Simulation summary

At the PBE level, Nb₂WTaMo (space group Amm2) shows an electronic DOS in a window of about ±0.4 eV centered on the Fermi energy of 0.792 states/eV per atom and an alloy formation enthalpy from the Fmm2 parent compounds Nb₂WMo₂ and Nb₂WTa₂ of -61.29 meV atom⁻¹. According to PET-OMat-S (machine-learned potential), strontium dibromide (SrBr₂) (space group Pnma) has an average volume per atom of 36.4 Å3/atom. When it is measured, the volume is 37.65 Å³/atom (diffraction). At the MACE-MPA-0 (machine-learned potential) level, In₂Ga₃N₂As₃ (space group Imm2) shows an average volume per atom of 20.2 Å3/atom. At the PBEsol level, the (11-20) surface of Ge2SiC (space group R3m) (5.3 Å film) shows an electronic DOS in a window of about ±0.2 eV centered on the Fermi energy of 0.388 states/eV per atom. According to PBEsol, NiB (space group Cmcm) has a cell parameter a of 2.897 angstrom, a lattice constant b of 7.311 angstrom, a lattice parameter c of 2.969 angstrom, a mass density of 7.343 g/cm^3, an average nearest-neighbor distance of 1.935 angstrom and a shortest interatomic distance of 1.788 angstrom. In the lab, NiB (Cmcm) shows a = 2.93 Å (oC8, on the paper's own axes) and a density of 7.13 g/cm³ (CrB type). According to PBE, the (111) facet of antifluorite diberyllium boride (space group Fm3̄m) (d_slab = 10.6 Å) has an electronic DOS in a window of about ±0.2 eV centered on the Fermi energy of 0.317 states/eV per atom. At the PBEsol level, the (112̄0) facet of BeZn₂S₃ (space group P3m1) (d_slab = 5.5 Å) shows a surface formation energy of 0.57 J/m^2. According to PET-OMat-S (machine-learned potential), Hf₂NbCN₂ (space group Pmm2) has a formation energy of -1.34 eV per atom.